Simulation summary

According to rVV10, PtSnTiS6 in P3m1 (shear strain of +3.6% between the [1-100] and [11-20] directions) has a τ_shear of 1.789 GPa. At the PET-OMat-S (machine-learned potential) level, Ag2HgZrTe4 in I-42m shows a bulk modulus of 37 GPa. According to MS0, Zn2PtBaGe in I4mm has a volume of 21 Å³ per atom. At the rVV10 level, SnZrHfTe6 in P3m1 (remark: without LO-TO splitting) shows a highest optical phonon frequency at Γ of 200 cm⁻¹. According to N12, TaCs2SCl5 in I4mm has a one-third of the trace of the high-frequency dielectric tensor of 3.034, a directionally averaged long-wavelength refractive index of 1.742 and a birefringence n_∥ − n_⊥ relative to the optic axis of 0.052. At the r2SCAN level, YCaAsS in R3m shows a heat of formation of -2.1 eV atom⁻¹. According to r2SCAN, ZnLiAgTe2 in P3m1 has a volume of 25 Å³ per atom. Experiment gives MoZn3N4 (Pmn21) a = 6.549, b = 5.673, c = 5.311 Å (295 K, diffraction, on the paper's own axes). At the r2SCAN level, wurtzite-derived MoZn3N4 shows an a of 6.499 Å, a b-axis lattice constant of 5.622 Å, a c-axis length of 5.296 Å, a ρ of 5.974 g/cm^3, a mean distance to the closest neighbouring atom of 1.922 Å and a minimum first-shell distance around Mo of 1.852 Å.